{"formula": "ScInAlN3", "sg": "No. 156", "xc": "GW (G0W0 from LDA)", "calculated band-gap energy [eV]": 2.9}
{"formula": "MnFeCoSn", "sg": "No. 216", "case": "-1.5% [110] uniaxial strain", "xc": "DFT (PBEsol)", "N(E) within ~0.2 eV of E_F [states/eV per atom]": 0.802, "avg. Fermi velocity v_F [10⁵ m/s]": 1.583, "spin polarization around the Fermi energy [%]": 70.09, "maximum local spin moment [Bohr magnetons]": 2.808, "E(ε) − E(0) [meV per atom]": 1.973, "uniaxial tensile stress (negative in compression) [GPa]": -3.202}
{"formula": "Sr2GeTiO6", "sg": "No. 164", "xc": "DFT (PBEsol)", "V/N [Å^3/atom]": 13}
{"formula": "olivine-type CaCoGeO4", "xc": "PBE+U", "a-axis lattice constant [Å]": 11.37, "b-axis length [Å]": 6.449, "cell parameter along the c axis [Å]": 5.063}
{"formula": "In2AsSb", "sg": "No. 115", "xc": "DFT (PBEsol)", "D_calc [g/cm3]": 5.643, "mean nearest-neighbour distance [Å]": 2.702, "a-axis lattice constant [Å]": 4.461, "cell parameter along the c axis [Å]": 6.305, "⟨d⟩ from the In site to its 4 NNs [Å]": 2.733}
{"formula": "ZrW3TiC5", "sg": "No. 160", "case": "biaxially strained by +1.2% in the (0001) plane", "xc": "DFT (PBEsol)", "remark": "doubtful", "E(ε) − E(0) [meV per atom]": 4.764}
{"formula": "ScAuH2F2", "sg": "No. 160", "case": "at 1.5 gigapascals", "xc": "PBE+D3(BJ)", "a-axis lattice constant [Å]": 3.282, "cell parameter along the c axis [Å]": 25.00, "D_calc [g/cm3]": 6.023, "mean nearest-neighbour distance [Å]": 1.921, "min. F–1NN distance [Å]": 1.831, "longest F bond length in the first coordination shell [Å]": 2.337}
{"formula": "Cu2InGaO4", "sg": "No. 164", "case": "biaxially strained by -1% in the (10-10) plane", "xc": "DFT (PBE)", "E(ε) − E(0) [meV per atom]": 2.393, "⟨σ_∥⟩ (tension positive) [GPa]": -2.841}
{"formula": "TaWO4", "sg": "No. 113", "case": "-1.5% [100] uniaxial strain", "xc": "LAK", "N(E) within ~0.4 eV of E_F [states/eV per atom]": 0.336}
{"formula": "3C-silicon carbide", "case": "-2.4% [001] uniaxial strain", "xc": "DFT-LDA", "V/N [Å^3/atom]": 10, "lab value": "unstrained SiC (F-43m): volume 10.35 Å³/atom (diffraction)"}
{"formula": "HfZrO4", "sg": "P21/m", "case": "-1% uniaxial strain along [100]", "xc": "DFT (PBEsol)", "effective mass of electrons [mₑ]": 0.79}
{"formula": "CdZnSn2O6", "sg": "No. 146", "xc": "DFT (PBEsol)", "V/N [Å^3/atom]": 12}
{"formula": "BaCaF4", "sg": "P4/mmm", "case": "+3% biaxial strain in the (001) plane, other dimensions held", "xc": "r2SCAN meta-GGA", "remark": "doubtful", "hole effective mass m_h* harmonically averaged over directions [mₑ]": 2.696}
{"formula": "t-selenium", "case": "-3% [1-100] uniaxial strain", "xc": "PBE+D3(BJ)", "lowest zone-center optical phonon frequency (negative if imaginary) [cm^-1]": 127.2}
{"formula": "Al2B2N3P", "sg": "No. 8", "xc": "DFT-LDA", "N(E) within ~0.2 eV of E_F [states/eV per atom]": 0.117}
{"formula": "AlSb (aluminum antimonide)", "sg": "No. 194", "xc": "TPSS", "V/N [Å^3/atom]": 23, "lab value": "AlSb (F-43m): volume 28.86 Å³/atom (diffraction)"}
{"formula": "Mg6GaSb", "sg": "No. 187", "xc": "PET-OMAD-S (machine-learned potential)", "lowest zone-center optical phonon frequency (negative if imaginary) [cm^-1]": 87.13}
{"formula": "CuAl3", "sg": "No. 221", "xc": "DFT (PBEsol)", "N(E) within ~0.2 eV of E_F [states/eV per atom]": 0.359, "avg. Fermi velocity v_F [10⁵ m/s]": 12.13, "G_VRH [GPa]": 39.13, "VRH-averaged elastic modulus E [GPa]": 103.9, "elastic stiffness constant C11 [GPa]": 177.0, "elastic stiffness constant C12 [GPa]": 62.39}
{"formula": "BiSb5Te9", "case": "2D sheet, uniaxial strain ε_yy = -2%, y in-plane and ⊥ shortest lattice vector", "xc": "DFT (PBE)", "hole effective mass m_h* harmonically averaged over directions [mₑ]": 0.456, "E(ε) − E(0) [meV per atom]": 2.245, "in-plane uniaxial stress (+ tensile, − compressive) [N/m]": -1.101}
{"formula": "Mo2STe3", "sg": "No. 187", "case": "ordered, space group P3m1, 12% unlike pairs", "xc": "rev-vdW-DF2", "D_calc [g/cm3]": 7.150, "mean nearest-neighbour distance [Å]": 2.658, "a-axis lattice constant [Å]": 3.444, "cell parameter along the c axis [Å]": 27.43}
{"formula": "Ag2CO3 (silver carbonate)", "sg": "No. 12", "case": "at the lattice parameters of Na2CO3", "xc": "DFT (PBE)", "remark": "doubtful", "mean high-frequency relative permittivity": 4.489, "polarization-averaged long-wavelength refractive index": 2.119}
{"formula": "PdNiGeSi", "sg": "No. 6", "xc": "DFT (PBE)", "remark": "doubtful: it includes the strain energy of another functional's geometry", "enthalpy of formation [eV atom⁻¹]": -0.4}
{"formula": "Zn2SnGeO6", "sg": "No. 146", "case": "biaxially strained by +2.25% in the (0001) plane", "xc": "DFT (PBE)", "E(ε) − E(0) [meV per atom]": 11.79, "⟨σ_∥⟩ (tension positive) [GPa]": 7.600}
{"formula": "Li4YTaO6", "sg": "No. 5", "case": "+1.6% [100] uniaxial strain", "xc": "DFT (PBE)", "hole effective mass m_h* harmonically averaged over directions [mₑ]": 1.699}